DFT results

Q: What does r²SCAN give for cubic PtCuGaAl [F-43m, no. 216]?
A: The formation energy is -0.5 eV/atom.

Q: What does SOGGA give for rhombohedral NiAgPt$_5$ [R3m, no. 160]?
A: The density of states within about 0.2 eV of the Fermi level is 1.508 states/eV per atom, the spin polarisation near the Fermi level is -22.21 % and the largest spin moment on one atom is 0.700 μB.

Task: estimate the PBEsol result for tetragonal CsNaOsO$_4$ [I-4, no. 82] (uniaxial strain ε = +2% along [001]).
Answer: volume 23 Å³/atom

Q: What does r²SCAN give for trigonal Ga$_5$AlB$_2$N$_8$ [P3m1, no. 156] (P = 3 GPa)?
A: The mean electron effective mass is 0.32 m_e.

Task: estimate the PBEsol result for tetragonal In$_2$Sb$_4$O$_8$BrCl [I4/mmm, no. 139].
Answer: hole mass (harmonic mean over directions) 0.669 m_e

Q: What does PET-OMat-S (machine-learned potential) give for cubic MoCu$_3$S$_4$ [P-43m, no. 215] (remark: without LO-TO splitting)?
A: The highest zone-center phonon frequency is 385 cm-1.

When YNbO4 (C2/c) is measured, the band gap is 4.1 eV (powder, absorption edge and luminescence excitation).
Q: What does HSE06 give for fergusonite YNbO4 [C2/c]?
A: The calculated band gap is 5.2 eV.

Q: What does SevenNet-0 (machine-learned potential) give for monoclinic PbMgAsO$_4$F [C2/c, no. 15]?
A: The lowest optical phonon at the zone centre (negative if imaginary) is 31.82 cm⁻¹.